formula & symmetry & case & functional & remark & result & experiment \\
\hline
ordered ScIn0.5Ga0.5O3 & R3 & (0001) in-plane biaxial strain of -3.6% & SevenNet-l3i5 (machine-learned potential) & - & energy difference ΔE with respect to the unstrained lattice 31.76 meV/atom; mean in-plane stress σ∥ (positive = tensile) -12.22 GPa & - \\
ordered Cd0.2Hg0.8S0.2Te0.8 & Imm2 & - & Stillinger-Weber (force field) & - & lowest optical phonon frequency at Γ (imaginary shown as negative) 35.02 cm^-1 & - \\
ordered Li3P0.5As0.5 & P-6m2 & - & GW (G0W0@PBE) & - & theoretical energy band gap 1.37 eV & - \\
ordered W0.5Mo0.5Se2 & P-6m2 & under uniaxial strain of -2.25% in the [0001] direction, other dimensions fixed & PBE0@PBE & - & theoretical minimum direct band gap 2.619 eV & unstrained W0.5Mo0.5Se2 (alloy, P63/mmc): smallest direct gap 1.56 eV (optical absorption at room temperature) \\
ordered Ga1.5Al0.5O3 & R3 & - & DFT (r2SCAN) & - & theoretical minimum direct band gap 4.321 eV & Ga1.5Al0.5O3 (alloy, monoclinic beta, C2/m): band gap 5.15 eV (film, XPS energy loss onset) \\
3C-silicon carbide & F-43m & uniaxially strained by -0.5% along [001] & vdW-DF-cx & without LO-TO splitting & highest phonon wavenumber at q = 0 (without LO–TO splitting) 805 cm^-1 & unstrained SiC (3C (zinc blende), F-43m): highest zone-centre phonon 797.5 cm⁻¹ (292 K, FTIR reflectance) \\
MnFeCo3Ni3 intermetallic & P-4m2 & (001) in-plane biaxial strain of -3% & DFT (r2SCAN) & - & atomic volume 10.9 A^3/atom & - \\
yttrium iron cobalt carbide (Y3Fe3Co10C2) & P6/mmm & - & DFT (PBE) & - & highest spin magnetic moment among all atomic sites 2.460 μ_B & - \\
C1 Hf2 N3 Ti2 & R3m & (0001) in-plane biaxial strain of -1% & DFT (PBE) & - & N(E) within ~0.2 eV of EF 0.352 states/eV per atom; energy difference ΔE with respect to the unstrained lattice 3.775 meV/atom; mean in-plane stress σ∥ (positive = tensile) -5.365 GPa & - \\
β-tin silicon & I4_1/amd & - & DFT (r2SCAN) & - & longitudinal wave velocity of the polycrystalline aggregate 7.662 km s⁻¹; transverse elastic wave velocity in the polycrystal 4.136 km s⁻¹; Debye temperature derived from elastic moduli 553.8 K & Si (Fd-3m): longitudinal speed of sound 8.95 km/s (298 K, isotropic average from elastic moduli), transverse speed of sound 5.34 km/s; Si (diamond, Fd-3m): Debye temperature 650 K \\
lithium bismuthate (LiBiO3) & R-3c & - & DFT (PBEsol) & - & atomic volume 11.9 A^3/atom & - \\
IrPtNi2Si4 & Pm & - & LAK & - & theoretical energy band gap 0.00 eV & - \\
HfZrS4 & - & sheet, +3.6% uniaxial strain along a shortest lattice vector, other dimensions held & DFT (LDA) & - & valence band maximum below the vacuum level 6.62 eV & - \\
ordered Sn0.5Si0.5O2 & P2 & uniaxially strained by +3% along [100] & HSE06@PBE & - & theoretical energy band gap 3.89 eV & - \\
TiCo & Pm-3m & - & WC & - & N(E) within ~0.2 eV of EF 1.159 states/eV per atom; Fermi-surface average of vF 3.202 10⁵ m/s; spin polarization near EF 9.42 %; highest spin magnetic moment among all atomic sites 0.718 μ_B & - \\
ordered Ba0.5Ca0.5TiO3 & P4/mmm & -2.4% (110) biaxial strain, out-of-plane dimension fixed & rigid-ion Morse (force field) & - & energy difference ΔE with respect to the unstrained lattice 19.06 meV/atom; mean in-plane stress σ∥ (positive = tensile) -11.15 GPa & - \\